Simulation summary

CdTiO3 in R3c / r²SCAN / formation energy: -2.5 eV per atom [experimental value: CdTiO3 (R-3): formation enthalpy = -1231 kJ/mol (298 K, Barin's thermochemical tables)]
Ga4B3P7 in R3m / HSE (remark: doubtful: it includes the strain energy of another functional's geometry) / formation energy: -0.2 eV per atom
K2PdPt2Te4 in Fmmm / r²SCAN / formation energy: -0.7 eV per atom
TiPtSSe3 in P3m1 / HSE (remark: doubtful: it includes the strain energy of another functional's geometry) / formation energy: -0.9 eV per atom
Nb2CN in Cmc2_1 / r²SCAN / formation energy: -0.8 eV per atom
L11 PtPd in R-3m / SOGGA / formation energy: 0.0 eV per atom
SrSO4 in I41/amd / GGA-PBEsol / formation energy: -2.3 eV per atom [experimental value: SrSO4 (celestite, Pnma): formation enthalpy = -345.3 kcal/mol (298 K)]
Hf4TeSe3 in I4mm / rev-vdW-DF2 (remark: doubtful: it includes the strain energy of another functional's geometry) / formation energy: -1.0 eV per atom